Compound & Space group & Case & Functional & Remark & Result & measured \\
\hline
Co$_3$Rh$_{12}$Ga & Im-3m & interstitial H atom & DFT (r2SCAN) & - & interstitial hydrogen binding energy -0.09 eV; excess volume of the cell with one added H atom over the pristine cell 2.7 Å3; ΔM$_{tot}$ of the cell on adding one H atom -0.59 Bohr magnetons; decrease in total magnetic moment on adding one H atom 0.59 Bohr magnetons & - \\
Hf$_9$Hg$_5$C$_8$ & C2/m & - & DFT (r2SCAN) & - & Wulff shape elongation 1.08; Wulff shape flatness 4.63; percentage of total facet area from the dominant form in the equilibrium morphology 72 %; mean surface energy of the equilibrium morphology 0.96 J m-2 & - \\
Na$_3$InSb$_2$ & Ibam & - & r2SCAN+rVV10 & - & net spin moment 0.00 μB per atom & - \\
Na$_2$MgAl$_{10}$O$_{16}$F$_2$ & P3m1 & - & DFT (r2SCAN) & - & V/N 11.4 Å^3/atom & - \\
K$_2$TiSi$_3$O$_9$(10-10) slab & P6$_3$/m & slab: large & the study of adsorption in HSE06+D4 (starting from r2SCAN's structures) & - & adsorption energy E$_{ads}$ of OH calculated using HSE06 with the D4 dispersion correction 1.50 eV & - \\
NaSn2Sb2 & R-3m & - & r2SCAN+rVV10 & - & formation enthalpy -0.20 eV atom⁻¹ & - \\
RbIrO3 & P63/mmc & - & DFT (r2SCAN) & - & formation enthalpy -1.15 eV atom⁻¹ & - \\
CaB2O4 & I-4 & - & hybrid DFT (HSE06) & - & calculated smallest direct band-gap energy E$_g$,dir 8.70 eV; crystallographic density D$_x$ 3.16 g cm⁻³; energy relative to competing phases 91 meV atom⁻¹ & CaB2O4 (calciborite, Pccn): density = 2.885 g/cm³ (X-ray density) \\
Ba4AgMo5O20 & P-1 & - & r2SCAN+U & - & formation enthalpy -2.38 eV atom⁻¹ & - \\
wurtz-stannite Ag$_2$CdGeS$_4$ & - & - & r2SCAN+rVV10 & - & G-modulus 15 GPa; Young's modulus (Y) 41 GPa & - \\
hübnerite (manganese tungstate) & - & - & r2SCAN+U & - & formation enthalpy -2.25 eV atom⁻¹ & formation enthalpy = -1306 kJ/mol (298 K) \\
kusachiite (Bi$_2$CuO$_4$) & - & (102) surface & r2SCAN+U+rVV10 & - & specific surface energy 0.82 J m-2 & - \\
Sn$_4$Sb$_3$ & R-3m & - & r2SCAN+rVV10 & - & crystallographic density D$_x$ 6.87 g cm⁻³; energy relative to competing phases 6 meV atom⁻¹; cohesive energy of the solid 3.19 eV atom⁻¹; DOS(E$_F$) 0.31 per eV per atom & - \\
defect chalcopyrite MnGa$_2$Se$_4$ & - & - & hybrid DFT (HSE06) & - & calculated smallest direct band-gap energy E$_g$,dir 2.76 eV; calculated E$_g$ (with SOC) 2.70 eV & band gap = 2.5 eV (single crystal, 298 K, optical absorption edge), band gap = 2.67 eV (defective chalcopyrite, single crystal, 0 K, temperature-dependent optical absorption) \\
K$_2$Cr$_4$O$_{13}$(101) slab & P2$_1$/c & spin polarization neglected & DFT (r2SCAN) & - & specific surface energy 0.14 J m-2 & - \\
Y$_4$GaO$_6$(AsO$_4$) & Cc & - & DFT (r2SCAN) & - & net spin moment 0.00 μB per atom & - \\
Zn$_7$BeTeSe$_7$ & P3m1 & - & hybrid DFT (HSE06) & - & calculated band gap E$_g$ 1.48 eV & - \\
Mo$_2$Si$_2$Te$_7$ & C2 & - & r2SCAN+rVV10 & - & G-modulus 12 GPa; Young's modulus (Y) 31 GPa & - \\
RaAc$_{11}$Sb$_4$Te$_8$ & P4/mmm & - & r2SCAN+rVV10 & - & net spin moment 0.00 μB per atom & - \\
Lu$_2$Zn$_4$ThO$_4$S$_5$(101) slab & I-4m2 & - & DFT (r2SCAN) & - & specific surface energy 0.82 J m-2 & - \\
Hg2Ta2O7 & Fd-3m & (331) surface & r2SCAN+rVV10 & perhaps lowered by a distortion & specific surface energy 1.51 J m-2 & - \\
GdBi$_3$O$_6$ & C2/c & - & DFT (r2SCAN) & - & bulk modulus K 33 GPa & - \\
Ba$_2$GaRhSe$_5$ & P-1 & - & DFT (r2SCAN) & - & formation enthalpy -1.35 eV atom⁻¹ & - \\
Cs$_2$C$_{13}$As$_3$ & P-3 & - & r2SCAN+rVV10 & - & V/N 22.0 Å^3/atom & - \\
TaVO$_4$ & P2/c & - & r2SCAN+rVV10 & - & maximum local magnetic moment 1.49 Bohr magnetons; magnetisation μ$_{0M}$ 0.00 T; energy by which FM order is favored over the best competing order -13 meV per magnetic atom & - \\
K$_3$Zn$_4$InF$_{12}$ & Im-3m & - & r2SCAN+rVV10 & - & self-trapping energy E$_{ST}$ of a hole 1.57 eV; STH level depth 3.29 eV & - \\
Nb$_4$CN$_2$(100) slab & I4/mmm & - & the study of adsorption in HSE06+D4 (starting from r2SCAN's structures) & - & H* adsorption energy ΔE$_{ads}$ (hybrid DFT, HSE06+D4) -0.85 eV; N* adsorption energy ΔE$_{ads}$ (hybrid DFT, HSE06+D4) -2.43 eV; HSE06+D4 adsorption energy difference (H minus N) 1.58 eV & - \\
CF-type CaAl$_2$O$_4$ & - & interstitial H atom & r2SCAN, against HSE06's band edges & - & donor ionisation energy (E$_C$ − E$_D$) 1.70 eV; energy of the defect's acceptor level (E$_{VBM}$ = 0) 5.05 eV; depth ΔE of the deepest defect level from the closer of E$_c$ and E$_v$ 1.70 eV; ΔE$_{form}$(H_i, q = +1, E$_F$ = E$_{VBM}$) for a H$_2$ gas reservoir -1.48 eV & - \\
Mo2Re2O13 & Cmc21 & - & r2SCAN+U+rVV10 & - & formation enthalpy -1.75 eV atom⁻¹ & - \\
Ta2Ru4SnGe & P4/mmm & - & DFT (r2SCAN) & - & V/N 15.3 Å^3/atom & - \\
CaGa4O7 & C2/c & - & hybrid DFT (HSE06) & - & formation enthalpy -2.19 eV atom⁻¹ & - \\
BiRuS & P213 & - & DFT (r2SCAN) & - & V/N 19.4 Å^3/atom & - \\